Simulation summary

Crystal; Space group; Case; Functional; Remark; Result; experiment
rutile vanadium(IV) oxide; P42/mnm, No. 136; -; DFT (LDA); -; net magnetic moment μ 0.3 Bohr magnetons per atom; -
orthorhombic ordered W0.5Mo0.5S3; Amm2, No. 38; (001) plane strained biaxially by +4.5%, remaining dimensions unchanged; GFN1-xTB (tight binding); doubtful: it relaxed to a cell whose proportions differ from the given one's by over 8%; "DOS within ~0.2 eV of EF 0.169 states/eV per atom; E_strained − E_unstrained 59.91 meV atom⁻¹; avg. in-plane stress (+ = tension) 8.483 GPa"; -
L10 NiFe; P4/mmm, No. 123; biaxially strained by -1% in the (001) plane; DFT (PBEsol); -; "a-axis lattice constant 2.442 Å; c-axis length 3.568 Å; mass density 8.937 g/cm^3; mean nearest-neighbour (NN) spacing 2.442 Å; minimum first-shell distance around Fe 2.442 Å; first-shell Fe bond distance (max.) 2.483 Å"; unstrained NiFe (tetrataenite, P4/mmm): a = 2.533, c = 3.582 Å (X-ray diffraction), density 8.28 g/cm³
InLiO; Pmmm; at 15 GPa; DFT (PBEsol); -; DOS within ~0.4 eV of EF 0.124 states/eV per atom; -
trigonal SnVS3Se; P3m1, No. 156; -; PBE+D3(BJ); -; volume per atom 21 Å³/atom; -
tetragonal cobalt ruthenium silicide CoRuSi2; P4mm, No. 99; external pressure of 12 GPa; DFT (PBE); -; volume per atom 12 Å³/atom; -
wurtzite BP; P63mc; -; DFT (PBE); -; "hole eff. mass (directional harmonic avg.) 0.361 m0; polycrystalline shear modulus in the Voigt-Reuss-Hill approximation 162.3 GPa; E_Hill 365.2 GPa; stiffness matrix element C11 401.8 GPa; stiffness matrix element C12 57.36 GPa"; BP (F-43m): shear modulus 136 GPa, Young's modulus 324 GPa
rhombohedral CdCl2 (cadmium dichloride); R-3m, No. 166; applied [1-100]–[0001] shear of +3%; rev-vdW-DF2; without LO-TO splitting; highest Γ-point phonon frequency 224 cm^-1; -
monoclinic MgSr2B2Se6; C2/m, No. 12; -; SevenNet-l3i5 (machine-learned potential); -; ΔHf -1.0 eV per atom; -
monoclinic Er-Nb-Mo compound ErNbMo2; P2/m, No. 10; -; DFT (r2SCAN); -; "DOS within ~0.2 eV of EF 0.885 states/eV per atom; Fermi velocity averaged over the Fermi surface 4.380 10⁵ m/s; near-EF spin polarization -2.31 %; highest spin moment of any atom 2.958 μ_B"; -
orthorhombic Ta-Mo compound TaMo; Cmmm, No. 65; -; DFT (PBEsol); -; volume per atom 16 Å³/atom; -
PbRuO3Se; Amm2; -; DFT (PBEsol); -; volume per atom 16 Å³/atom; -
tetragonal barium zirconium tin oxide Ba2ZrSnO6; P4/mmm, No. 123; -; DFT (LDA); -; volume per atom 14 Å³/atom; -
orthorhombic titanium niobium germanide Ti2NbGe6; C222, No. 21; (010) plane strained biaxially by -3%, remaining dimensions unchanged; PET-OMat-S (machine-learned potential); -; "E_strained − E_unstrained 32.91 meV atom⁻¹; avg. in-plane stress (+ = tension) -11.60 GPa"; -
Al3P2As; I-4m2; -; DFT (PBEsol); -; static relative permittivity 11; -
cubic PtSi (platinum monosilicide); F-43m, No. 216; -; DFT (PBE); -; "DOS within ~0.2 eV of EF 0.407 states/eV per atom; Fermi velocity averaged over the Fermi surface 9.558 10⁵ m/s"; -
tetragonal lithium barium nitride Li4BaN2; I41/amd, No. 141; -; MACE-MPA-0 (machine-learned potential); without LO-TO splitting; highest Γ-point phonon frequency 631 cm^-1; -
monoclinic ordered Sc0.5Al0.5N; C2/m, No. 12; -3% uniaxial deformation along [001]; hybrid DFT (HSE06); -; computed band-gap energy 1.7 eV; -
monoclinic mercury zinc telluride HgZn5Te6; Cm, No. 8; (100) plane strained biaxially by -3%, remaining dimensions unchanged; HSE06@PBE; -; computed minimum vertical band gap 1.845 eV; -
trigonal magnesium zinc sulfide MgZn2S3; P3m1, No. 156; -; DFT (PBE); -; ΔHf -1.0 eV per atom; -
tetragonal zirconium niobium oxide ZrNbO4; P-4m2, No. 115; biaxially strained by +0.75% in the (001) plane; PET-MAD-S 1.6 (machine-learned potential); -; "E_strained − E_unstrained 2.165 meV atom⁻¹; avg. in-plane stress (+ = tension) 4.246 GPa"; -
trigonal scandium indium gallium selenide ScInGa2Se6; P-3m1, No. 164; -; DFT (PBE); -; ΔHf -0.7 eV per atom; -
Ti2PbC; P63/mmc; +1.5% biaxial strain in the (0001) plane, other dimensions held; DFT (PBEsol); -; "DOS within ~0.2 eV of EF 0.561 states/eV per atom; E_strained − E_unstrained 6.178 meV atom⁻¹; avg. in-plane stress (+ = tension) 5.056 GPa"; -
trigonal MoSSe; P-3m1, No. 164; +4.5% uniaxial deformation along [0001]; DFT (LDA); -; "E_strained − E_unstrained 3.709 meV atom⁻¹; σ_uniaxial (tensile > 0) 1.484 GPa"; -
orthorhombic InNaSTe; I212121, No. 24; -; DFT (PBEsol); -; volume per atom 31 Å³/atom; -
In2S3; R-3m; -; PBE+D3(BJ); doubtful; "mean electronic dielectric constant ε∞ 9.055; long-wavelength refractive index n∞ averaged over polarisation directions 3.009"; "In2S3 (I41/amd): electronic permittivity 6.5; In2S3 (γ, P-3m1): refractive index 3.06 (300 K, As-doped)"
tetragonal lead hafnium niobium oxide Pb2HfNbO6; I4mm, No. 107; external pressure of 5 GPa; DFT (r2SCAN); -; volume per atom 13 Å³/atom; -
marcasite-type osmium diantimonide; -; -; GW (G0W0 from PBE); -; computed band-gap energy 0.8 eV; optical gap 0.21 eV (at 298 K, by diffuse reflectance)
monoclinic hafnium titanium tantalum oxide Hf2TiTaO8; P2, No. 3; -; DFT (r2SCAN); -; net magnetic moment μ 0.1 Bohr magnetons per atom; -
tetragonal ordered Ba0.5Ca0.5HfO3; P4/mmm, No. 123; same cell size and shape as SrCaHf2O6; DFT (PBE); -; computed band-gap energy 3.6 eV; -
1T-stannic selenide; -; -1.5% uniaxial deformation along [1-100]; HSE06@PBE; -; computed band-gap energy 0.8 eV; unstrained SnSe2 (P-3m1): band gap 1.0 eV
rhombohedral magnesium scandium aluminum oxide MgScAlO4; R3m, No. 160; biaxially strained by +0.5% in the (0001) plane; MACE-MPA-0 (machine-learned potential); -; volume per atom 11 Å³/atom; -